We ran LDA on Al₂NP [P3m1, trigonal] and found that its lattice constant a is 3.438 angstrom and its c-axis lattice parameter is 5.739 angstrom.

In the lab, Cu2HgI4 (I-42m) shows a = 6.09 Å (β (low-temperature, tetragonal), X-ray diffraction) and a density of 6.009 g/cm³. We ran PBE on β-Cu2HgI4 [I-42m] and found that its lattice constant a is 6.183 angstrom, its c-axis lattice parameter is 12.93 angstrom, its calculated density is 5.613 g/cm3, its nearest-neighbor distance averaged over all atoms is 2.684 angstrom and its shortest interatomic contact is 2.648 angstrom.

When a tellurium dopant on a selenium site (Te_Se) (site 2 of 3) in ordered TiS₀.₅Se₁.₅ [P3m1, trigonal] (1 out of 12) is calculated with PBE+D3(BJ), the lattice constant a is 3.452 angstrom, the c-axis lattice parameter is 11.73 angstrom, the mean distance between the dopant and its 3 nearest neighbours is 2.744 angstrom and the relative variation of the volume per atom is 1.580 %.

When a selenium dopant on an arsenic site (Se_As) (next to 2 Hf and 4 Mo) in MoHfAs₂ [Imm2, orthorhombic] (1 out of 18) is calculated with PBEsol, the lattice constant a is 3.347 angstrom, the cell length b is 3.529 angstrom, the c-axis lattice parameter is 11.74 angstrom, the mean distance between the dopant and its 6 nearest neighbours is 2.629 angstrom and the relative variation of the volume per atom is 0.063 %.

We ran r2SCAN on Ta₂HfSi₆ [C222, orthorhombic] and found that its lattice constant a is 4.842 angstrom, its cell length b is 8.331 angstrom and its c-axis lattice parameter is 6.636 angstrom.

As measured, CaH2 (Pnma) has a = 5.945, b = 3.592, c = 6.805 Å (powder X-ray diffraction, on the paper's own axes). When cotunnite-type calcium hydride [Pnma, orthorhombic] is calculated with PBEsol, the lattice constant a is 5.812 angstrom, the cell length b is 3.534 angstrom and the c-axis lattice parameter is 6.688 angstrom.

When a hafnium dopant on an yttrium site (Hf_Y) in M-yttrium tantalate (1 out of 4) is calculated with PBE, the lattice constant a is 6.922 angstrom, the cell length b is 10.91 angstrom, the c-axis lattice parameter is 5.073 angstrom, the mean distance between the dopant and its 8 nearest neighbours is 2.239 angstrom and the relative variation of the volume per atom is -3.205 %.

When a mercury dopant on an indium site (Hg_In) in ordered In₀.₅Ga₀.₅Se₀.₅Te₀.₅ [P6̄m2, hexagonal] (1 out of 8) is calculated with PBE+D3(BJ), the lattice constant a is 4.014 angstrom, the c-axis lattice parameter is 16.61 angstrom, the mean distance between the dopant and its 4 nearest neighbours is 2.829 angstrom and the relative variation of the volume per atom is -1.265 %.